According to r²SCAN, BaSc<sub>2</sub>Te<sub>4</sub>O<sub>12</sub> (space group P-1, no. 2) has a unit-cell parameter a of 5.642 Å, a b-axis length of 7.206 Å, a length of lattice vector c of 7.966 Å, a mass per unit volume of 4.798 g/cm3, an average nearest-neighbor distance of 1.932 Å and a minimum distance from Sc to its nearest neighbors of 2.070 Å.
At the MS1 level, K2CdSiTe4 (space group I-42m) (+1% biaxial strain in the (110) plane) shows a calculated E<sub>g</sub>^dir of 1.661 eV.
According to HSE06, SnCu3O4 (space group Fmm2) has a calculated E<sub>g</sub> of 0.00 eV.
According to MACE-MPA-0 (machine-learned potential), Ag<sub>2</sub>HgSnSe<sub>4</sub> (space group Pmn2<sub>1</sub>, no. 31) ([001] axis strained uniaxially by +2%) has a volume per atom of 29.5 Å³ per atom. In experiments on unstrained Ag2HgSnSe4 (Pmn21), the volume is 27.13 Å³/atom (diffraction).
At the r2SCAN+rVV10 level, HfSeTe (space group C2) shows a density of states N(E) averaged over approximately E<sub>F</sub> ± 0.2 eV of 0.093 states/eV per atom.
At the AM05 level, Ta4MoRuC2N4 (space group Cm) (+1% biaxial strain in the (001) plane) shows a volume per atom of 11.3 Å³ per atom.
According to LDA, lithium oxide (space group Pnma, no. 62) ((100) biaxial strain, ε<sub>∥</sub> = +3%, ε<sub>⊥</sub> = 0) has a calculated E<sub>g</sub>^dir of 5.116 eV.
At the B3PW91 level, Sn<sub>4</sub>Se<sub>3</sub>SC<sub>4</sub>N<sub>4</sub>F<sub>4</sub> (space group Pm, no. 6) (biaxial ε<sub>∥</sub> = +0.75%, (001) plane) shows a calculated E<sub>g</sub>^dir of 3.999 eV.
At the r²SCAN level, Pt<sub>8</sub>Zr (space group I4/mmm, no. 139) shows a volume per atom of 15.8 Å³ per atom.
At the vdW-DF3-opt2 level, Cu<sub>2</sub>ZrS<sub>3</sub> (space group P2<sub>1</sub>/m, no. 11) shows a heat of formation of -0.92 eV atom⁻¹.
At the r²SCAN level, GeSi8C (space group R3m) (-1.5% uniaxial strain along [11-20]) shows an average strain perpendicular to the loading direction of 0.338 %.
According to rVV10, C<sub>26</sub>H<sub>16</sub>O<sub>2</sub> (space group P2<sub>1</sub>/c, no. 14) (at a pressure of 1 GPa) has a volume per atom of 9.0 Å³ per atom. When C26H16O2 (P21/c) at ambient pressure is measured, the volume is 10.26 Å³/atom (296 K, diffraction).
At the LDA level, Co2Te (space group Cmcm) shows a magnetic moment per atom of 0.71 μB/atom.
At the LMBJ level, LaMnSbO<sub>6</sub> (space group P312, no. 149) (at a pressure of 9 GPa) shows a magnetic moment per atom of 0.33 μB/atom.
According to PET-OMat-S (machine-learned potential), Hf2Mn6B (space group Fm-3m) has a heat of formation of -0.09 eV atom⁻¹.
At the revTPSS level, RbKCdO<sub>2</sub> (space group I4mm, no. 107) (biaxial ε<sub>∥</sub> = +1.5%, (001) plane) shows a volume per atom of 24.1 Å³ per atom.